DFT results

formula  symmetry  case  theory  remark  result  experimental value
2H-WSSe  P63mc  two-dimensional (2D) nanosheet, 1L  r2SCAN+D3(BJ)  doubtful  electron affinity (EA) 4.12 eV  -
WTeS  C2/m  sheet, 2 layers  PBE+D3(BJ)  -  hole effective mass m_h* harmonically averaged over directions 1.533 m_e  -
(0 1 0)-oriented monoclinic SnBaS2 surface  P21/c  6.0 Å thick  PET-OMat-S (machine-learned potential)  -  surface formation energy 0.15 J/m2  -
tetragonal TlNi2S2  I4/mmm  -  r2SCAN  -  unit cell dimension a 3.769 Å; c-axis lattice parameter 12.80 Å  a = 3.792, c = 12.77 Å (diffraction)
trigonal Hf4S2Se3Te3  P3m1  Ta atom occupying a Hf lattice site (site 3 of 4), site fraction 1/12  PBE+D3(BJ)  -  substitution energy E_sub 1.76 eV  -
monoclinic TaYO4  P21  H atom occupying an O lattice site (site 2 of 4), site fraction 1/16  r2SCAN+D3(BJ)-ATM  doubtful: it includes the strain energy of another functional's geometry  substitution energy E_sub 5.50 eV  -
Zn2CdSb2P4  P-42m  Cu substituting for Cd, 1 in 4  r2SCAN  -  DOS near E_F (about ±0.4 eV) 0.233 states/eV per atom  -
(0 1 0)-oriented orthorhombic AlGaInP3 surface  Imm2  5.9 Å thick  PBEsol  -  surface formation energy 0.89 J/m2  -
hexagonal TiCuNa2S4  P-6m2  Nb atom occupying a Ti lattice site, site fraction 1/4  PBEsol  -  unit cell dimension a 4.013 Å; c-axis lattice parameter 11.72 Å; average distance from the dopant site to its 5 nearest neighbors 2.338 Å; volume change per atom 0.480 %  -
(1 0 0)-oriented orthorhombic ZrSrO3 surface  Pnma  8.7 Å thick  HSE06@PBE  doubtful: a single step from semilocal orbitals may not be sound here  calculated minimum vertical band gap 5.279 eV  -
Cd3ZnS3Se  Ima2  -  PBEsol  -  unit cell dimension a 8.146 Å; b 8.181 Å; c-axis lattice parameter 11.53 Å  -
(1 1 1)-oriented cubic Ir2P surface  Fm-3m  9.7 Å thick  r2SCAN  doubtful: it includes the strain energy of another functional's geometry  surface formation energy 2.03 J/m2  -
KAgIn2Se4  I-4  -  PBE  -  electron band mass 0.12 m_e  -
rhombohedral Hf3SSe5  R3  two-dimensional (2D) nanosheet, 1L  HSE06@PBE  -  ionization potential 6.12 eV  -
Si2N2O  -  thin (110)-oriented layer, t ≈ 9 Å, outermost N atoms replaced with As  PBEsol  -  avg. NN distance r_NN 1.729 Å; geometric thickness (center to center of the outermost atoms) 9.548 Å; distance from a substituted site to the nearest host atom in the film 2.327 Å  -
HfVO4  Pmn21  Bi substituting for V, 1 in 4  r2SCAN  doubtful  substitution energy E_sub 4.34 eV  -
triclinic Zn4Si3GeN8  P1  neutral Si monovacancy (site 2 of 3), 32-site supercell  r2SCAN  -  total spin magnetic moment of the cell 4.001 Bohr magnetons  -
GaAl2B2N5  R3m  Si substituting for B (site 2 of 2), 25% Si  HSE06  -  calculated occupied-unoccupied gap 0.000 eV  -
rhombohedral GeBiSbTe4  R3m  two-dimensional (2D) nanosheet, 2L  r2SCAN+rVV10  doubtful  electron affinity (EA) 4.20 eV  -
orthorhombic HfSrO3  Pnma  neutral Hf monovacancy, 40-site supercell  PBEsol  -  calculated largest energy gap near the Fermi level 3.830 eV; calculated occupied-unoccupied gap 0.000 eV  HfSrO3 (Pnma): band gap = 6.1 eV (film, spectroscopic ellipsometry)
trigonal AlGaN2  P3m1  -  HSE06@PBE  -  calculated minimum vertical band gap 3.970 eV  -
ZrTiNbN3  Imm2  (010) surface, 4.4 Å film  rev-vdW-DF2  -  DOS near E_F (about ±0.2 eV) 0.534 states/eV per atom  -
(11-20)-oriented trigonal Ge7C surface  P3m1  3.8 Å thick  PBEsol  -  avg. NN distance r_NN 2.229 Å; z_max − z_min of the slab's atomic positions 2.769 Å; shortest interatomic distance 1.899 Å  -
(0 0 1)-oriented CrB-type PbBa surface  Cmcm  9.6 Å thick  PBEsol  -  DOS near E_F (about ±0.2 eV) 0.942 states/eV per atom  -
rock-salt LaSe  -  neutral La monovacancy, 32-site supercell  LDA  -  DOS near E_F (about ±0.4 eV) 0.528 states/eV per atom  -
RuFe2Co2Ni  I4mm  -  PBEsol  -  ρ 9.739 g/cm³; avg. NN distance r_NN 2.470 Å; unit cell dimension a 3.579 Å; c-axis lattice parameter 20.73 Å; average distance from Ni to its 12 nearest neighbors 2.501 Å; average distance from Co to its 12 nearest neighbors 2.503 Å  -
In2VPO8  Amm2  -  PBEsol  -  incompressibility 84 GPa  -
(1 1 0)-oriented tetragonal NiCoSi4 surface  I41/amd  5.7 Å thick  PBEsol  -  avg. NN distance r_NN 2.288 Å; z_max − z_min of the slab's atomic positions 3.819 Å; shortest interatomic distance 2.263 Å  -
monoclinic In6PAs5  Pm  -  PBEsol  -  enthalpy of formation -0.19 eV/atom  -
(1 0 1)-oriented ThCr2Si2-type Rh2BaAs2 surface  -  11.5 Å thick  rev-vdW-DF2  -  surface formation energy 0.97 J/m2  -
SbVTe4  -  two-dimensional (2D) nanosheet  HSE06  -  maximum local spin moment 1.787 Bohr magnetons  -
hexagonal WTaO4  P-6m2  Sb atom occupying a Ta lattice site, site fraction 1/4  r2SCAN  -  DOS near E_F (about ±0.4 eV) 0.207 states/eV per atom  -